{"compound": "Al4PAs3", "space_group": "Cm", "method": "DFT-PBE", "mean atomic volume [Å3/atom]": 22.8}
{"compound": "L10 FePd", "method": "EAM (force field)", "mean atomic volume [Å3/atom]": 13.4}
{"compound": "Ge3C5", "space_group": "Cm", "system": "at 6 GPa", "method": "rev-vdW-DF2", "mean atomic volume [Å3/atom]": 11.7}
{"compound": "LiAgTa2O6", "space_group": "R32", "system": "+3% biaxial strain in the (0001) plane", "method": "DFT-PBEsol", "mean atomic volume [Å3/atom]": 11.8}
{"compound": "Sr2ZrTiO6", "space_group": "I4/m", "system": "at 1.5 GPa", "method": "rigid-ion Morse (force field)", "mean atomic volume [Å3/atom]": 13.0}
{"compound": "trigonal Ga2InN3", "space_group": "P3m1, No. 156", "method": "DFT-PBE", "mean atomic volume [Å3/atom]": 13.2}
{"compound": "NbW3S2Se6", "space_group": "P3m1", "method": "GFN1-xTB (tight binding)", "mean atomic volume [Å3/atom]": 18.0}
{"compound": "ε-Ag3Sn", "space_group": "Pmmn", "experimental value": "volume 18.49 Å³/atom (diffraction)", "method": "MACE-MPA-0 (machine-learned potential)", "mean atomic volume [Å3/atom]": 19.5}
{"compound": "monoclinic CoFe2Ni", "space_group": "P2/m, No. 10", "method": "DFT-PBE", "mean atomic volume [Å3/atom]": 11.4}
{"compound": "orthorhombic Al2HfMgO6", "space_group": "Imm2, No. 44", "method": "DFT-PBEsol", "mean atomic volume [Å3/atom]": 9.5}
{"compound": "tetragonal Nb2Ru2TaW", "space_group": "P4mm, No. 99", "method": "DFT (LDA)", "mean atomic volume [Å3/atom]": 15.5}
{"compound": "orthorhombic Ag3Cd", "space_group": "Pnnm, No. 58", "system": "+1% biaxial strain in the (100) plane", "method": "DFT-PBEsol", "mean atomic volume [Å3/atom]": 17.5}
{"compound": "zinc-blende GaSb", "space_group": "F-43m", "method": "DFT-PBE", "mean atomic volume [Å3/atom]": 30.1}
{"compound": "hexagonal Lu2Sc2Si3", "space_group": "P-6m2, No. 187", "system": "at 6 GPa", "method": "PET-OMat-S (machine-learned potential)", "mean atomic volume [Å3/atom]": 23.4}
{"compound": "defect chalcopyrite Al2HgSe4", "system": "+1.5% biaxial strain in the (110) plane", "experimental value": "unstrained Al2HgSe4 (I-4): volume 24.99 Å³/atom (diffraction)", "method": "DFT-PBEsol", "mean atomic volume [Å3/atom]": 25.9}
{"compound": "tetragonal Ba2GaN4Ta", "space_group": "P4mm, No. 99", "method": "MACE-MPA-0+D3(BJ) (machine-learned potential)", "mean atomic volume [Å3/atom]": 16.3}
{"compound": "cubic Cl6VZr", "space_group": "Fm-3m, No. 225", "method": "DFT-PBE", "remark": "not the ground state", "mean atomic volume [Å3/atom]": 29.5}
{"compound": "trigonal CrSb2V", "space_group": "P-3m1, No. 164", "method": "PET-OMat-S (machine-learned potential)", "mean atomic volume [Å3/atom]": 20.9}
{"compound": "monoclinic AgBr2I2In", "space_group": "P2/m, No. 10", "method": "PBE+D3(BJ)", "mean atomic volume [Å3/atom]": 32.1}
{"compound": "rhombohedral ordered Sn0.5Ge0.125Si0.375", "space_group": "R3m, No. 160", "system": "-0.5% biaxial strain in the (0001) plane", "method": "DFT-PBEsol", "mean atomic volume [Å3/atom]": 27.0}
{"compound": "tetragonal GeHfO3", "space_group": "I4/m, No. 87", "system": "at 0.5 GPa", "method": "DFT-PBE", "mean atomic volume [Å3/atom]": 16.4}
{"compound": "tetragonal Cu2O4PbTi", "space_group": "I-4m2, No. 119", "system": "at 20 GPa", "method": "DFT-PBEsol", "mean atomic volume [Å3/atom]": 11.2}
{"compound": "hexagonal Pt2Si", "space_group": "P6_3/mmc, No. 194", "system": "at 3 GPa", "experimental value": "Pt2Si (I4/mmm) at ambient pressure: volume 15.49 Å³/atom (diffraction)", "method": "MACE-MPA-0 (machine-learned potential)", "mean atomic volume [Å3/atom]": 14.7}
{"compound": "Ho3ScN4", "space_group": "Pm-3m", "method": "SevenNet-l3i5 (machine-learned potential)", "remark": "not the ground state", "mean atomic volume [Å3/atom]": 13.9}
{"compound": "Fe3S4", "space_group": "Fd-3m", "experimental value": "Fe3S4 (R-3m): volume 17.13 Å³/atom (diffraction)", "method": "DFT-PBEsol", "mean atomic volume [Å3/atom]": 14.3}
{"compound": "rhombohedral Ge4HfN8Si", "space_group": "R3m, No. 160", "method": "PBE+rVV10L", "mean atomic volume [Å3/atom]": 10.6}
{"compound": "rutile TiO2", "space_group": "P42/mnm", "experimental value": "volume 10.41 Å³/atom (diffraction)", "method": "MACE-MPA-0 (machine-learned potential)", "mean atomic volume [Å3/atom]": 10.7}
{"compound": "LiPdCrF6", "space_group": "P-31c", "method": "PBE+U", "mean atomic volume [Å3/atom]": 12.0}
{"compound": "orthorhombic Cu2Mn", "space_group": "Pnma, No. 62", "system": "+4.5% uniaxial strain along [100]", "method": "SevenNet-0 (machine-learned potential)", "remark": "doubtful: it relaxed to a cell whose proportions differ from the given one's by over 8%", "mean atomic volume [Å3/atom]": 12.8}
{"compound": "orthorhombic NbSi4Ti3", "space_group": "Pmmm, No. 47", "method": "DFT (LDA)", "mean atomic volume [Å3/atom]": 14.2}
{"compound": "trigonal ordered W0.375Mo0.625N", "space_group": "P-3m1, No. 164", "method": "PET-OMAD-S (machine-learned potential)", "mean atomic volume [Å3/atom]": 9.9}
{"compound": "hexagonal O3W", "space_group": "P6/mmm, No. 191", "system": "at 10 GPa", "experimental value": "O3W (P6/mmm) at ambient pressure: volume 14.99 Å³/atom (diffraction)", "method": "DFT-PBEsol", "mean atomic volume [Å3/atom]": 14.3}